BaPtSi$_{3}$ (I4mm)
functional: MACE-MPA-0 (machine-learned potential)
V/N: 20.0 A^3/atom

α-stannous selenide
functional: rev-vdW-DF2
V/N: 27.4 A^3/atom
experiment: SnSe (Fm-3m): volume 27.27 Å³/atom (diffraction)

BaAu5 (P6/mmm)
functional: DFT (PBEsol)
remark: doubtful: the k-mesh, or the interpolation on it, may be too coarse
V/N: 21.4 A^3/atom
experiment: volume 21.23 Å³/atom (diffraction)

gray antimony (Sb)
functional: PBE+D3(BJ)
V/N: 29.8 A^3/atom
experiment: volume 30.21 Å³/atom (299 K, diffraction)

L12 zirconium trialuminide (Pm$\bar{3}$m)
functional: DFT (PBEsol)
V/N: 16.9 A^3/atom
experiment: ZrAl3 (I4/mmm): volume 17.28 Å³/atom (diffraction)

silicon(IV) oxide (C222$_{1}$)
functional: Vashishta (force field)
V/N: 14.4 A^3/atom
experiment: volume 15.08 Å³/atom (diffraction)

MgAg$_{2}$La (Fm$\bar{3}$m)
functional: PET-OMAD-S (machine-learned potential)
V/N: 23.3 A^3/atom

Na2TeO3 (P-3)
functional: r2SCAN meta-GGA
V/N: 15.0 A^3/atom
experiment: Na2TeO3 (P21/c): volume 14.67 Å³/atom (diffraction)

tetragonal sodium metaniobate (P4/mbm)
functional: DFT-LDA
V/N: 11.6 A^3/atom
experiment: NaNbO3 (Pbcm): volume 11.89 Å³/atom (diffraction)

copper indium oxide (P3m1)
functional: DFT (PBEsol)
V/N: 13.6 A^3/atom
experiment: CuInO2 (R-3m): volume 13.60 Å³/atom (diffraction)

Rb$_{2}$LiInCl$_{6}$ (Fm$\bar{3}$m)
functional: MACE-MPA-0 (machine-learned potential)
V/N: 27.7 A^3/atom

Ti$_{3}$Mo$_{4}$ (C2/m)
functional: DFT (PBE)
V/N: 15.9 A^3/atom

karrooite (magnesium dititanate)
functional: DFT (PBEsol)
V/N: 11.3 A^3/atom
experiment: volume 11.37 Å³/atom (diffraction)

B2 YRh (Pm$\bar{3}$m)
functional: PET-MAD-S 1.6 (machine-learned potential)
V/N: 19.9 A^3/atom
experiment: volume 19.77 Å³/atom (diffraction)

ordered Hf$_{0.5}$Zr$_{0.5}$SiO$_{4}$ (Imm2)
functional: MACE-MPA-0 (machine-learned potential)
V/N: 10.5 A^3/atom

Bi4Sb4S6Te3Se3 (Pm)
functional: PET-OMat-S+D3(BJ) (machine-learned potential)
V/N: 27.4 A^3/atom

ordered Al$_{0.5}$Sc$_{0.25}$Ga$_{0.25}$N (Cm)
functional: MACE-MPA-0 (machine-learned potential)
V/N: 9.6 A^3/atom

Cd4S2TeSe (Pm)
functional: Stillinger-Weber (force field)
V/N: 27.6 A^3/atom

PtNiSi$_{2}$ (Pmn2$_{1}$)
functional: PET-OMat-S (machine-learned potential)
V/N: 13.8 A^3/atom

As2Se3 (C2/m)
functional: SevenNet-l3i5+D3(BJ) (machine-learned potential)
V/N: 23.1 A^3/atom
experiment: volume 23.13 Å³/atom (diffraction)

ordered Sn$_{0.25}$Si$_{0.25}$Ge$_{0.5}$ (Cm)
functional: r2SCAN meta-GGA
V/N: 24.7 A^3/atom

NaLaSn$_{2}$O$_{6}$ (I$\bar{4}$2m)
functional: r2SCAN meta-GGA
remark: doubtful
V/N: 12.9 A^3/atom

rock-salt lead monoselenide
functional: PET-OMat-S (machine-learned potential)
V/N: 30.0 A^3/atom
experiment: volume 28.71 Å³/atom (diffraction)

AgAuCu$_{2}$Al$_{8}$ (C222)
functional: r2SCAN meta-GGA
V/N: 15.9 A^3/atom

MgInPt$_{2}$Zn$_{2}$ (Imm2)
functional: PET-MAD-S 1.6 (machine-learned potential)
V/N: 16.4 A^3/atom

TaSnS$_{2}$ (P6$_{3}$/mmc)
functional: MACE-MPA-0 (machine-learned potential)
V/N: 21.6 A^3/atom
experiment: volume 20.49 Å³/atom (diffraction)

ordered PtAl$_{1.5}$Ga$_{0.5}$ (Pn$\bar{3}$m)
functional: r2SCAN meta-GGA
V/N: 17.2 A^3/atom

Ga$_{4}$Al$_{2}$P$_{3}$As$_{3}$ (Cm)
functional: DFT-LDA
V/N: 21.0 A^3/atom

AgInS2 (Pna21)
functional: r2SCAN meta-GGA
V/N: 24.7 A^3/atom
experiment: volume 24.22 Å³/atom (diffraction)

ScSb3Se2Te4 (Pm)
functional: PBE+D3(BJ)
V/N: 29.0 A^3/atom

ScInGa$_{2}$O$_{6}$ (Cm)
functional: DFT (PBEsol)
V/N: 12.1 A^3/atom

NaLi3Cl4 (Pm-3m)
functional: DFT-LDA
V/N: 16.9 A^3/atom